Computed values

| formula | symmetry | system | method | remark | result | experiment |
|---|---|---|---|---|---|---|
| Mn3ZnS2Te2 | R3m | in the unit cell of Cd3ZnS2Te2 | N12 | - | electronic density of states near the Fermi level (within about 0.2 eV) 0.466 states/eV per atom; spin polarisation near the Fermi level -71.31 %; maximum site-projected spin moment 4.345 μB | - |
| SrZrPt2 | P4/mmm | - | r²SCAN | - | electronic density of states near the Fermi level (within about 0.2 eV) 0.573 states/eV per atom | - |
| CuAgHgSnSe2Te2 | C2 | - | GGA-PBEsol | - | electronic density of states near the Fermi level (within about 0.2 eV) 0.106 states/eV per atom | - |
| InPt2Te3 | P-3m1 | - | GGA-PBEsol | - | electronic density of states near the Fermi level (within about 0.2 eV) 0.417 states/eV per atom; Hill-averaged shear modulus G_H 30.14 GPa; modulus of elasticity (Hill average) 79.48 GPa; c11 124.3 GPa; c12 48.56 GPa; c13 59.79 GPa | - |
| Ti2AlSiGe | Imm2 | in the unit cell of Hf2AlSiGe | r²SCAN | - | electronic density of states near the Fermi level (within about 0.2 eV) 0.648 states/eV per atom | - |
| diamond cubic tin | - | uniaxial strain ∥ [001]: +1.6% | TM | - | electronic density of states near the Fermi level (within about 0.2 eV) 0.040 states/eV per atom; ΔE vs. the undeformed cell 0.720 meV/atom; axial stress under uniaxial loading (tensile positive) 0.630 GPa | - |
| Sb3Se2 | R-3m | on the lattice of Sb3Te2 | WC | doubtful: it relaxed to a cell whose proportions differ from the given one's by over 8% | electronic density of states near the Fermi level (within about 0.2 eV) 0.668 states/eV per atom | - |
| Hf3Te2 | I4/mmm | uniaxial strain ∥ [100]: +4.5% | DFT-LDA | - | electronic density of states near the Fermi level (within about 0.2 eV) 0.499 states/eV per atom; ΔE vs. the undeformed cell 14.09 meV/atom; axial stress under uniaxial loading (tensile positive) 4.681 GPa | - |
| CrPt | P4/mmm | - | PBEsol+SOC | not the ground state | electronic density of states near the Fermi level (within about 0.2 eV) 1.063 states/eV per atom; maximum site-projected spin moment 0.833 μB; maximum absolute m_orb over all atomic sites 0.013 μB | CrPt (CuAu (L1_0) type, P4/mmm): ordered moment 2.24 μB (for Cr, 298 K, neutron diffraction) |
| Ta2Nb2CN | P3m1 | under biaxial strain of +2% in the (0001) plane | HSE | - | electronic density of states near the Fermi level (within about 0.2 eV) 0.326 states/eV per atom; ΔE vs. the undeformed cell 16.31 meV/atom; direction-averaged in-plane stress σ_ip (positive for tension) 8.969 GPa | - |
| MgZnAl | Cmcm | - | r2SCAN+D3(BJ) | - | electronic density of states near the Fermi level (within about 0.2 eV) 0.316 states/eV per atom | - |
| MgTi2Ir3 | P4/mmm | - | LAK | - | electronic density of states near the Fermi level (within about 0.2 eV) 0.487 states/eV per atom | - |
| YTi2Rh3 | P4/mmm | in the unit cell of YHf2Rh3 | r²SCAN | - | electronic density of states near the Fermi level (within about 0.2 eV) 0.826 states/eV per atom | - |
| WIrCu | P4/nmm | in the unit cell of RuIrCu | r²SCAN | - | electronic density of states near the Fermi level (within about 0.2 eV) 0.617 states/eV per atom; directionally averaged bare plasma frequency 6.175 eV; intraband plasma frequency ω_p (E ∥ ab) 6.883 eV; Drude ħω_p (c-axis component) 4.432 eV; orientation-averaged ρλ product 7.558 10⁻¹⁶ Ω m²; basal-plane ρλ 6.041 10⁻¹⁶ Ω m² | - |
| MoSi2-type Zr2Pd | - | +3% shear deformation between [110] and [001] | GGA-PBEsol | - | electronic density of states near the Fermi level (within about 0.2 eV) 0.672 states/eV per atom; average v_F 4.267 10⁵ m/s; ΔE vs. the undeformed cell 3.693 meV/atom; σ_shear 2.028 GPa | - |
| L12 Fe3Ga | Pm-3m | +4.5% shear strain between [001] and [110] | r2SCAN+SOC | - | electronic density of states near the Fermi level (within about 0.2 eV) 0.427 states/eV per atom; maximum site-projected spin moment 2.559 μB; maximum absolute m_orb over all atomic sites 0.048 μB | unstrained Fe3Ga (Fm-3m): ordered moment 2.5 μB (for Fe) |
| Nb2MoCo | P4/mmm | - | GGA-PBEsol | - | electronic density of states near the Fermi level (within about 0.2 eV) 0.906 states/eV per atom; average v_F 2.861 10⁵ m/s; spin polarisation near the Fermi level 10.37 %; Hill-averaged shear modulus G_H 67.28 GPa; modulus of elasticity (Hill average) 181.6 GPa; c11 342.4 GPa | - |
| Heusler TiCo2Al | Fm-3m | under biaxial strain of +1.2% in the (001) plane | TASK | doubtful | electronic density of states near the Fermi level (within about 0.2 eV) 0.282 states/eV per atom; average v_F 4.866 10⁵ m/s; spin polarisation near the Fermi level 80.15 %; maximum site-projected spin moment 0.958 μB | unstrained TiCo2Al (Fm-3m): ordered moment 0.35 μB (for Co) |
| TiNbVW | F-43m | P = 6 GPa | r2SCAN+D3(BJ) | - | electronic density of states near the Fermi level (within about 0.2 eV) 1.523 states/eV per atom; average v_F 4.071 10⁵ m/s | - |
| Nb2Ru | I4/mmm | - | DFT-LDA | - | electronic density of states near the Fermi level (within about 0.2 eV) 0.894 states/eV per atom; average v_F 4.177 10⁵ m/s; Hill-averaged shear modulus G_H 63.57 GPa; modulus of elasticity (Hill average) 175.4 GPa; c11 314.5 GPa; c12 255.3 GPa | - |
| Sn4N | Cmmm | - | DFT-LDA | - | electronic density of states near the Fermi level (within about 0.2 eV) 0.455 states/eV per atom | - |
| BaAu2Sn2 | I4/mmm | in the unit cell of BaAu2Ga2 | HSE | - | electronic density of states near the Fermi level (within about 0.2 eV) 0.357 states/eV per atom | - |
| YNi2GeAs | I4mm | - | vdW-DF3-opt1 | - | electronic density of states near the Fermi level (within about 0.2 eV) 0.454 states/eV per atom | - |
| V3MoSi2 | Cmmm | in the unit cell of Ti3MoSi2 | r2SCAN+SOC | - | electronic density of states near the Fermi level (within about 0.2 eV) 0.896 states/eV per atom | - |